Computed values

Compound, Symmetry, Method, Result, measured
triclinic Fe₇O₄(PO₄)₄, P-1, r2SCAN+U shifted to the HSE06 gap, refractive index at 589 nm (at 46° from c) 1.37; refractive index at 589 nm (at 44° from c) 1.96; refractive index at 589 nm (at 24° from a) 2.15, -
rhombohedral Rb₄Pm₃HoS₈, R-3m, r2SCAN+rVV10 shifted to the HSE06 gap, refractive index at 589 nm (across c) 2.31; refractive index at 589 nm (along c) 2.18, -
rhombohedral BiCO₃, R-3m, r2SCAN+rVV10 shifted to the HSE06 gap, refractive index at 589 nm (across c) 2.37; refractive index at 589 nm (along c) 2.81, -
trigonal RbCaInBr₆, P-31c, r2SCAN+rVV10 shifted to the HSE06 gap, refractive index at 589 nm (across c) 1.81; refractive index at 589 nm (along c) 1.79, -
SrSiO3, P212121, r2SCAN shifted to the HSE06 gap, refractive index at 589 nm (along a) 1.65; refractive index at 589 nm (along b) 1.65; refractive index at 589 nm (along c) 1.66, "SrSiO3 (hexagonal SrSiO3): refractive index 1.596 (single crystal, at 656.3 nm, in the basal plane), refractive index 1.634 (single crystal, at 656.3 nm, along c)"
RbVSbI6, P312, r2SCAN+U+rVV10 shifted to the HSE06 gap, refractive index at 589 nm (across c) 2.46; refractive index at 589 nm (along c) 2.32, -
trigonal CaPtF₆, P-31c, r2SCAN shifted to the HSE06 gap, refractive index at 589 nm (across c) 1.60; refractive index at 589 nm (along c) 1.62, -
monoclinic ordered Sr₀.₅Ca₀.₅I₂, P2/m, r2SCAN+rVV10 shifted to the HSE06 gap, refractive index at 589 nm (perpendicular to the bc plane) 1.94; refractive index at 589 nm (along b) 1.95; refractive index at 589 nm (along c) 1.96, -
Fr3Mn2Br7, I4/mmm, r2SCAN+U+rVV10 shifted to the HSE06 gap, refractive index at 589 nm (across c) 1.89; refractive index at 589 nm (along c) 1.88, -
monoclinic Rb₂NbF₇, C2/c, r2SCAN shifted to the HSE06 gap, refractive index at 589 nm (at 16° from c) 1.50; refractive index at 589 nm (along b) 1.52; refractive index at 589 nm (at 56° from a) 1.53, -
trigonal LiInPaBr₆, P-31c, r2SCAN+rVV10 shifted to the HSE06 gap, refractive index at 589 nm (across c) 1.91; refractive index at 589 nm (along c) 1.92, -
rhombohedral LiMg₂NpO₆, R3, r2SCAN shifted to the HSE06 gap, refractive index at 589 nm (across c) 2.14; refractive index at 589 nm (along c) 2.11, -
triclinic Na₂AgCaF₆, P1, r2SCAN shifted to the HSE06 gap, refractive index at 589 nm (at 63° from b) 1.42; refractive index at 589 nm (at 5° from c) 1.53; refractive index at 589 nm (at 24° from a) 1.54, -
orthorhombic AlAsO₄, C222₁, r2SCAN shifted to the HSE06 gap, refractive index at 589 nm (along a) 1.55; refractive index at 589 nm (along b) 1.55; refractive index at 589 nm (along c) 1.57, "AlAsO4 (P3121): refractive index 1.591 (at 589 nm, in the basal plane); AlAsO4 (alloy, P42/mnm): refractive index 1.95 (at 589 nm, along c)"
monoclinic SrLaMnRuO₆, Pc, r2SCAN+U shifted to the HSE06 gap, refractive index at 589 nm (at 46° from c) 1.87; refractive index at 589 nm (along b) 1.96; refractive index at 589 nm (at 11° from a) 1.98, -
monoclinic SrLaCoRuO₆, Pc, r2SCAN+U shifted to the HSE06 gap, refractive index at 589 nm (along a) 2.74; refractive index at 589 nm (perpendicular to the ab plane) 2.80; refractive index at 589 nm (along b) 2.84, -